According to TASK, InGa4P4Sb in Imm2 has a computed largest energy gap near the Fermi level of 0.876 eV and a computed highest occupied to lowest unoccupied eigenvalue gap of 0.876 eV.
At the DFT-PBEsol level, Co incorporated on the Ir sublattice in RbIrTe2 in R-3m (1 out of 7) shows a computed largest energy gap near the Fermi level of 0.658 eV and a computed highest occupied to lowest unoccupied eigenvalue gap of 0.658 eV.
According to DFT-HSE06, Zn incorporated on the Cu sublattice in CuIn2PSe2 in I-4m2 (1 out of 5) has a computed largest energy gap near the Fermi level of 0.755 eV and a computed highest occupied to lowest unoccupied eigenvalue gap of 0.000 eV.
According to DFT-r2SCAN, a neutral Cd vacancy (site 3 of 7) in Cd7S2Te5 in R3m (42-atom cell) (remark: doubtful) has a computed largest energy gap near the Fermi level of 0.414 eV.
At the r2SCAN+rVV10 level, Be substituting for N in CN in Pnnm (6.25% Be) shows a computed largest energy gap near the Fermi level of 2.443 eV and a computed highest occupied to lowest unoccupied eigenvalue gap of 0.221 eV.
At the DFT-HSE06 level, Zn substituting for Ga in GaAl2Sb3 in P2 (1 in 4) shows a computed largest energy gap near the Fermi level of 1.157 eV and a computed highest occupied to lowest unoccupied eigenvalue gap of 0.000 eV.
At the DFT-HSE06 level, P incorporated on the Ge sublattice in SrMgGe in Pnma (1 out of 8) (remark: doubtful: a missing or small moment may come from starting with too little spin, or none) shows a computed largest energy gap near the Fermi level of 0.426 eV, a computed highest occupied to lowest unoccupied eigenvalue gap of 0.000 eV, a total spin magnetic moment of the cell of 0.000 Bohr magnetons and a largest local magnetic moment (spin contribution) of 0.000 Bohr magnetons.
At the DFT-HSE06 level, a neutral Ca-site vacancy in calcium silicon nitride in I-42d (64-atom host supercell) shows a computed largest energy gap near the Fermi level of 4.684 eV, a computed highest occupied to lowest unoccupied eigenvalue gap of 0.000 eV, a total spin magnetic moment of the cell of 2 Bohr magnetons and a largest local magnetic moment (spin contribution) of 0.193 Bohr magnetons. Measurements on undoped CaSiN2 (orthorhombic, Pbca) find an optical gap of 4.16 eV (approximate value, diffuse reflection spectrum).
According to PBEsol+SOC, MgZnO2 in I-42d (under +0.75% of biaxial strain in the (001) plane) has a computed largest energy gap near the Fermi level of 1.893 eV and a computed highest occupied to lowest unoccupied eigenvalue gap of 1.893 eV. In the lab, MgZnO2 (alloy, P63mc) shows a band gap of 4.5 eV (film).
According to DFT-PBEsol, LiAgPb2Cl6 in R3 has a computed largest energy gap near the Fermi level of 3.228 eV and a computed highest occupied to lowest unoccupied eigenvalue gap of 3.228 eV.
According to optB88-vdW, BaNiO3 in P63mc has a computed largest energy gap near the Fermi level of 1.176 eV and a computed highest occupied to lowest unoccupied eigenvalue gap of 1.176 eV.
At the B3LYP level, Bi incorporated on the Ag sublattice in disilver trioxide in Fdd2 (1 out of 12) shows a computed largest energy gap near the Fermi level of 0.829 eV and a computed highest occupied to lowest unoccupied eigenvalue gap of 0.826 eV.